When SiC (4H, P63mc) is measured, the thermal conductivity is 4.8 W/(cm K), or 480 W/(m K) (single crystal, 5e+15 carriers per cm³, in the basal plane, 298 K, n-type, steady-state temperature difference). When unstrained SiC (4H, P63mc) is measured, the thermal conductivity is 5 W/(cm K) and the thermal conductivity is 345 W/(m K) (single crystal, along c, 300 K, semi-insulating).
Q: What does PBEsol give for 4H-SiC (P63mc) (-1.5% biaxial strain in the (11-20) plane)?
A: The lowest optical phonon frequency at Γ (imaginary shown as negative) is 185.7 1/cm, the average lattice thermal conductivity at 300 K is 482.3 W/m-K, the phonon thermal conductivity κph in the plane normal to c at 300 K is 514.2 W/m-K, the lattice thermal conductivity in the c direction at 300 K is 418.5 W/m-K and the orientation-averaged phonon thermal conductivity at 300 K for isotopically pure material is 548.4 W/m-K.

Q: What does PBEsol give for Si2S3O (C2) (+3% biaxial strain in the (010) plane)?
A: The lowest optical phonon frequency at Γ (imaginary shown as negative) is 95.62 1/cm.

Q: What does rVV10 give for Sb2SSeTe (P21/m)?
A: The lowest optical phonon frequency at Γ (imaginary shown as negative) is 29.04 1/cm.

Q: What does PET-MAD-S 1.6 (machine-learned potential) give for YRhC2 (Amm2) (+2% uniaxial strain along [010])?
A: The lowest optical phonon frequency at Γ (imaginary shown as negative) is 162.3 1/cm.

Q: What does PET-OMat-S (machine-learned potential) give for LaOsSi3 (I4mm) (-3% biaxial strain in the (001) plane, other dimensions held)?
A: The lowest optical phonon frequency at Γ (imaginary shown as negative) is 122.8 1/cm.

Q: What does MACE-MPA-0 (machine-learned potential) give for Sr2Li2CoO2S2 (I4/mmm) (-0.75% uniaxial strain along [001]) (remark: doubtful: it relaxed to a cell whose proportions differ from the given one's by over 8%)?
A: The lowest optical phonon frequency at Γ (imaginary shown as negative) is 78.92 1/cm.

Q: What does MACE-MPA-0 (machine-learned potential) give for Ta6PdSb (Pm-3)?
A: The lowest optical phonon frequency at Γ (imaginary shown as negative) is 80.03 1/cm.

Q: What does r2SCAN give for HfTiO4 (I41md)?
A: The lowest optical phonon frequency at Γ (imaginary shown as negative) is 56.92 1/cm.

In the lab, GaS (P63/mmc) shows an electronic permittivity of 7.2 (in the basal plane, at 295 K, by far-infrared transmission, on a single crystal) and a refractive index of 2.715 (at 633 nm).
Q: What does r2SCAN give for GaS (Pnnm)?
A: The lowest optical phonon frequency at Γ (imaginary shown as negative) is 67.62 1/cm, the average ε∞ is 6.339 and the zero-frequency electronic refractive index (directional average) is 2.518.

Q: What does PET-OMAD-S (machine-learned potential) give for MnP-type PdSi (Pnma)?
A: The lowest optical phonon frequency at Γ (imaginary shown as negative) is 93.03 1/cm.

Task: estimate the HSE06 result for ScAlSn (Cmcm).
Answer: lowest optical phonon frequency at Γ (imaginary shown as negative) 76.28 1/cm

Task: estimate the MACE-MPA-0 (machine-learned potential) result for MgYSn2 (P4/mmm).
Answer: lowest optical phonon frequency at Γ (imaginary shown as negative) 76.26 1/cm

Task: estimate the rVV10 result for Sn2Sc2Te5 (P-3m1).
Answer: lowest optical phonon frequency at Γ (imaginary shown as negative) 31.92 1/cm

Q: What does PBEsol give for KLiHgS2 (I-4m2)?
A: The lowest optical phonon frequency at Γ (imaginary shown as negative) is 57.73 1/cm.

Task: estimate the LDA result for MoOBr2I2 (C2/m) (+1.5% biaxial strain in the (001) plane).
Answer: lowest optical phonon frequency at Γ (imaginary shown as negative) -50.32 1/cm

Q: What does r2SCAN give for Cs2KRhH6 (Fm-3m)?
A: The lowest optical phonon frequency at Γ (imaginary shown as negative) is 68.79 1/cm.